SevenNet-l3i5 (machine-learned potential) gives AlPb3 (space group P-6m2) a mean atomic volume of 29.1 Å³ per atom.
PET-OMAD-S (machine-learned potential) gives Zr2HfCN2 (space group C2) (C2 order with 50% unlike pairs) a relative energy vs. Imm2 ordering of -2.869 meV atom⁻¹.
HSE06@PBE predicts that ZrRuN2 (space group R-3m) (+1.2% shear strain between [0001] and [1-100]) has a calculated band gap of 1.68 eV.
PET-OMAD-S+D3(BJ) (machine-learned potential) predicts that Cd2AsBr (space group P3m1) has a ΔEf of -0.25 eV per atom.
DFT (LDA) predicts that NiCoTe2 (space group P-3m1) (-2% uniaxial strain along [0001]) has a density of states within about 0.2 eV of the Fermi energy of 0.774 states/eV per atom and a Fermi-surface average of vF of 3.441 10⁵ m/s.
DFT-r2SCAN predicts that Zn3BeS4 (space group P3m1) has an effective mass of electrons of 0.23 mₑ.
DFT-r2SCAN predicts that ordered In0.25Ga0.75Se (space group P3m1) (remark: doubtful: it includes the strain energy of another functional's geometry) has a ΔEf of -0.66 eV per atom.
Experiment gives Ga0.75Al0.25N (alloy, P63mc) a band gap of 3.95 eV (film, 106 nm, 300 K, spectroscopic ellipsometry). HSE06@PBE gives ordered Ga0.75Al0.25N (space group Amm2) a calculated lowest direct band-gap energy E_dir of 3.538 eV.
DFT-r2SCAN predicts that PtK2C2 (space group P-3m1) has a calculated lowest direct band-gap energy E_dir of 1.128 eV.
PBE+D3(BJ) predicts that ordered Ge0.5Si0.5C (space group R3m) (at 1 GPa) has a (V − V0)/V0 of -5.123 %.
DFT-PBEsol predicts that PbSiGe2 (space group P3m1) (on the lattice of SnSiGe2) has a mean NN distance of 2.470 angstrom and an average Pb-site bond length (4 nearest neighbors) of 2.609 angstrom.
DFT-PBE predicts that GaRbSiO4 (space group P63) has a mean atomic volume of 16.1 Å³ per atom.
AM05 predicts that Au3CuSn4 (space group P-3m1) has a mean atomic volume of 21.7 Å³ per atom.
Experiment gives Ir (Fm-3m) a volume of 14.15 Å³/atom (diffraction). DFT-PBE predicts that face-centered cubic Ir has a mean atomic volume of 14.5 Å³ per atom.
PET-MAD-S 1.6 (machine-learned potential) predicts that GeSSe (space group Cc) has a relative energy vs. I212121 ordering of -0.512 meV atom⁻¹.
PET-OMat-S+D3(BJ) (machine-learned potential) predicts that ordered WS0.5Se1.5 (space group P-6m2) (P-6m2 order with 20% unlike pairs) has a mean atomic volume of 19.4 Å³ per atom.
DFT-PBEsol gives smithsonite (ZnCO3) (space group R-3c) (-1.5% biaxial strain in the (10-10) plane) a harmonic average of the effective mass of holes over crystal directions of 1.596 mₑ, an E(ε) − E(0) of 3.611 meV atom⁻¹ and an avg. in-plane stress (+ = tension) of -3.515 GPa.
HSE06@PBE predicts that Hf3Zr2Se10 (space group P-3m1) has a calculated lowest direct band-gap energy E_dir of 2.020 eV.
rev-vdW-DF2 gives CuSe (space group P4/nmm) a density of states within about 0.2 eV of the Fermi energy of 0.682 states/eV per atom and a Fermi-surface average of vF of 4.744 10⁵ m/s.
PBE+U gives MnHf2Ag2F14 (space group C2/m) a largest local spin magnetic moment μ_spin of 4.470 Bohr magnetons.
DFT-PBE gives ordered W0.5Mo0.5O3 (space group P4/mmm) (at 5 GPa) a mean atomic volume of 13.6 Å³ per atom.
SevenNet-l3i5 (machine-learned potential) predicts that Sc3GaO6 (space group R3) has a mean atomic volume of 11.5 Å³ per atom.
DFT-PBE predicts that SnGeO4 (space group Cmmm) (+1.5% uniaxial strain along [001]) has a lowest zone-centre optic mode frequency (negative when imaginary) of 65.49 cm^-1.
Experiment gives Zn2MgO3 (alloy, P63mc) a band gap of 3.99 eV (film, optical transmission). HSE06@PBE predicts that Zn2MgO3 (space group R3) (+2.4% biaxial strain in the (0001) plane) has a calculated band gap of 3.24 eV.